Calculated properties

Calculations on the (100) surface of Li2MgZrO4 [I-4m2] (6.3 Å film) with hybrid DFT (HSE06) yield an ionisation energy of 6.03 eV.
Calculations on the (101) surface of Bi2O2Te [I4/mmm] (3.8 Å film) with DFT (PBEsol) yield an ionisation energy of 4.62 eV.
With DFT (r2SCAN), we obtain for an I-for-Br substitution in a sheet of Ge2PBr (1 in 8) (remark: doubtful) an ionisation energy of 5.45 eV.
Calculations on the (11-20) facet of In2AlNP2 [P3m1] (3.8 Å film) with hybrid DFT (HSE06) yield an ionisation energy of 6.15 eV.
With PW91, we obtain for the (11-20) facet of ZnHgSSe [R3m] (4.1 Å film) an ionisation energy of 5.71 eV.
Calculations on the (110) facet of tetragonal AISe (10.7 Å film) with DFT (PBEsol) yield an ionisation energy of 5.62 eV.
Calculations on the (11-20) surface of CaBe2CS [P3m1] (6.9 Å film) with DFT (PBEsol) yield an ionisation energy of 3.54 eV.
With hybrid DFT (HSE06), we obtain for the (100) facet of zirconium titanate (ZrTiO4) [Pmn2_1] (7.8 Å film) an ionisation energy of 8.40 eV.
With r²SCAN+rVV10, we obtain for a nanosheet of gamma-gallium monoselenide [R3m] (3 layers) (remark: doubtful) an ionisation energy of 5.59 eV. In the lab, GaSe (phase not stated) shows an ionisation energy of 5.4 eV.
With revTPSS, we obtain for the (10-10) surface of Sc2GaN3 [P-3m1] (10.9 Å film) an ionisation energy of 4.27 eV.
With DFT (PBE), we obtain for the (100) facet of Sr2HfTiO6 (strontium hafnium titanium oxide) [I4/m] (8.4 Å film) an ionisation energy of 6.20 eV.
With hybrid DFT (HSE06), we obtain for the (11-20) facet of GaAlAs2 (gallium aluminum arsenide) [P3m1] (10.0 Å film) an ionisation energy of 5.71 eV.
Calculations on the (001) facet of sodium lanthanum oxide (NaLaO2) [I4_1/amd] (11.4 Å film) with DFT (PBE) yield an ionisation energy of 3.30 eV.
With rev-vdW-DF2, we obtain for a nanosheet of In2BrI [Amm2] (1 layer) (remark: doubtful) an ionisation energy of 4.83 eV.
With DFT (LDA), we obtain for the (11-20) facet of cadmium tin diarsenide (CdSnAs2) [R-3m] (4.0 Å film) an ionisation energy of 5.39 eV.
Calculations on a nanosheet of BiSbTe3 [P2/m] (2 layers) with HSE06@PBE yield an ionisation energy of 5.05 eV.
With DFT (LDA), we obtain for the (100) surface of Cs2TiBrICl4 [I4mm] (14.8 Å film) an ionisation energy of 6.26 eV.
With DFT (PBE), we obtain for a sheet of GeCr2SiSe6 an ionisation energy of 5.66 eV.
With r²SCAN+D3(BJ), we obtain for the (110) facet of orthorhombic tridymite (silicon(IV) oxide) [C222_1] (4.4 Å film) an ionisation energy of 8.79 eV. As measured, SiO2 (amorphous) has an ionisation energy of 9.4 eV.
Calculations on the (11-20) facet of delafossite copper indium oxide [R-3m] (9.9 Å film) with PBE+D3(BJ) yield an ionisation energy of 4.53 eV.
Calculations on a sheet of PtSTe [P3m1] (1 layer) with DFT (PBE) (remark: doubtful) yield an ionisation energy of 4.67 eV.
With r²SCAN+D3(BJ)-ATM, we obtain for the (11-20) facet of calcium nitride chloride (Ca2NCl) [R-3m] (9.0 Å film) an ionisation energy of 2.92 eV.
Calculations on a nanosheet of W2S3Se [Cm] (2 layers) with rev-vdW-DF2 yield an ionisation energy of 5.14 eV.
With HSE06@PBE, we obtain for the (11-20) facet of NaBiSSe [R3m] (6.1 Å film) an ionisation energy of 5.02 eV.
With DFT (PBEsol), we obtain for the (11-20) facet of SrCd2PSb [P3m1] (4.5 Å film) an ionisation energy of 4.42 eV.
Calculations on a nanosheet of SnGeSb4Te8 [C2/m] (1 layer) with HSEsol yield an ionisation energy of 5.05 eV.
Calculations on a sheet of 2H-SnS2 [P-3m1] (2 layers) with DFT (LDA) yield an ionisation energy of 6.77 eV. Experimentally, SnS2 (P-3m1) has an ionisation energy of 6.44 eV (single crystal, 300 K, slight surface contamination, possible band bending, XPS).
Calculations on a nanosheet of orthorhombic stannous selenide [Pnma] (3 layers) with DFT (LDA) yield an ionisation energy of 4.60 eV. Measurements on SnSe (orthorhombic (GeS-type, Pnma)) find an ionisation energy of 4.92 eV ((100) face, XPS secondary cut-off).
Calculations on the (111) surface of Cs2TeI6 [Fm-3m] (20.1 Å film) with HSE06@PBE yield an ionisation energy of 6.04 eV.
Calculations on the (001) facet of clausthalite (lead monoselenide) (12.4 Å film) with DFT (PBE) yield an ionisation energy of 4.51 eV.
With hybrid DFT (HSE06), we obtain for the (110) surface of chalcopyrite AgAlS2 [I-42d] (8.0 Å film) an ionisation energy of 6.76 eV.
With DFT (LDA), we obtain for a thin (110)-oriented layer of TiSnS4 (titanium tin sulfide) (about 8 Å thick (on the ordered crystal's own axes), with Te for the outermost S) an ionisation energy of 5.77 eV.